Computed values

According to G0W0 with the Bethe-Salpeter equation (from r2SCAN), TlBaF5 [Pbcm] has a theoretical G0W0+BSE optical gap of 5.05 eV, a lowest G₀W₀-BSE excitation energy at Q = 0 of 5.11 eV and a theoretical exciton binding energy E_b accounted for in the optical band gap of 1.24 eV.

At the G0W0 with the Bethe-Salpeter equation (from r2SCAN) level, SnWO4 [Pnna] shows a theoretical G0W0+BSE optical gap of 2.36 eV, a lowest G₀W₀-BSE excitation energy at Q = 0 of 2.39 eV and a theoretical exciton binding energy E_b accounted for in the optical band gap of 0.35 eV. In experiments on it, the band gap is 1.7 eV (α, orthorhombic).

According to G0W0 with the Bethe-Salpeter equation (from r2SCAN), Li4Be3O5 [Imm2] has a theoretical G0W0+BSE optical gap of 8.45 eV, a lowest G₀W₀-BSE excitation energy at Q = 0 of 8.48 eV and a theoretical exciton binding energy E_b accounted for in the optical band gap of 0.84 eV.

According to G0W0 with the Bethe-Salpeter equation (from r2SCAN), LiBC2O6 [C2] (remark: estimated for the indirect exciton, with the direct one at 6.61 eV) has a theoretical G0W0+BSE optical gap of 6.13 eV.

According to G0W0 with the Bethe-Salpeter equation (from r2SCAN), SrLa2MoO7 [P21/c] has a theoretical G0W0+BSE optical gap of 3.34 eV, a lowest G₀W₀-BSE excitation energy at Q = 0 of 3.36 eV and a theoretical exciton binding energy E_b accounted for in the optical band gap of 1.00 eV.

According to G0W0 with the Wannier-Mott model (from r2SCAN), CaHg3As6O18Br2 [P1] (remark: with the binding by the Wannier-Mott model) has a theoretical G0W0+BSE optical gap of 3.51 eV.

At the G0W0 with the Bethe-Salpeter equation (from r2SCAN) level, LiMgVO4 [Cmcm] (remark: estimated for the indirect exciton, with the direct one at 4.11 eV) shows a theoretical G0W0+BSE optical gap of 3.94 eV. Experimentally, it has a band gap of 3.43 eV (powder, UV-Vis diffuse reflectance).

At the G0W0 with the Bethe-Salpeter equation (from r2SCAN) level, calcite-type AlBO3 [R-3c] (remark: estimated for the indirect exciton, with the direct one at 8.28 eV) shows a theoretical G0W0+BSE optical gap of 8.14 eV.

At the G0W0 with the Bethe-Salpeter equation (from r2SCAN) level, Mg2BeSi3N6 [P1] (remark: estimated for the indirect exciton, with the direct one at 6.57 eV) shows a theoretical G0W0+BSE optical gap of 6.33 eV.

According to G0W0 with the Bethe-Salpeter equation (from r2SCAN), SiO2 [I-42d] has a theoretical G0W0+BSE optical gap of 8.51 eV, a lowest G₀W₀-BSE excitation energy at Q = 0 of 8.51 eV and a theoretical exciton binding energy E_b accounted for in the optical band gap of 1.31 eV. Experimentally, SiO2 (phase not stated) has a band gap of 9.0 eV (indirect).

According to G0W0 with the Bethe-Salpeter equation (from r2SCAN), BaPrInTiO6 [Pc] (remark: 4f levels left out) has a theoretical G0W0+BSE optical gap of 4.33 eV, a lowest G₀W₀-BSE excitation energy at Q = 0 of 4.36 eV and a theoretical exciton binding energy E_b accounted for in the optical band gap of 0.87 eV.

At the G0W0 with the Bethe-Salpeter equation (from r2SCAN) level, RbB2F7 [C2] shows a theoretical G0W0+BSE optical gap of 11.51 eV, a lowest G₀W₀-BSE excitation energy at Q = 0 of 11.51 eV and a theoretical exciton binding energy E_b accounted for in the optical band gap of 1.89 eV.